compound & space group & theory & remark & result \\
\hline
tetragonal Ge2 Nb1 Ti2 & P4/mbm, tetragonal & DFT (r2SCAN) & - & ΔE_f -0.68 eV per atom \\
trigonal Cr1 Mn2 Te6 & P-31m, trigonal & r2SCAN+rVV10 & - & volume scaling exponent of the magnetic moment 0.43; B 32.2 GPa \\
Ag2HfF6 & P42/mnm & DFT (r2SCAN) & - & first-order pressure coefficient of the electronic gap -44.9 meV/GPa; calculated band gap volume deformation potential 2.15 eV; calculated logarithmic volume derivative of the minimum direct bandgap 2.15 eV; B 47.8 GPa \\
cubic Ir1 Pd1 Ti2 & Fm-3m, cubic & DFT (r2SCAN) & - & interband part of Im ε(ω) at a photon energy of 0.5 eV 93; interband part of Im ε(ω) at a photon energy of 0.75 eV 68; interband part of Im ε(ω) at a photon energy of 1 eV 36; interband part of Im ε(ω) at a photon energy of 1.25 eV 18; interband part of Im ε(ω) at a photon energy of 1.5 eV 14; interband part of Im ε(ω) at a photon energy of 2 eV 9.8 \\
cubic Au1 Ca6 Sr2 & Fm-3m, cubic & DFT (r2SCAN) & - & ΔE_f -0.20 eV per atom \\
RbCeAgS3 & Cmcm & hybrid DFT (HSE06) & - & calculated smallest direct gap 2.08 eV; calculated fundamental gap including spin–orbit effects 1.77 eV; calculated lowest direct bandgap including spin-orbit interaction 1.93 eV \\
orthorhombic Ag1 Al4 Ga3 & Imm2, orthorhombic & DFT (r2SCAN) & - & interband part of Im ε(ω) at a photon energy of 3 eV 7.5; interband part of Im ε(ω) at a photon energy of 5 eV 1.8 \\
monoclinic Co1 O6 Sr3 Zn1 & C2/c, monoclinic & r2SCAN+U & One compound that might be among its lowest competing phases, Sr5Co4O12 (from the Materials Project, space group P-3c1, with 126 atoms in its primitive cell), went uncalculated, so the energy above the hull may be too low & hull distance 0.0 meV atom⁻¹ \\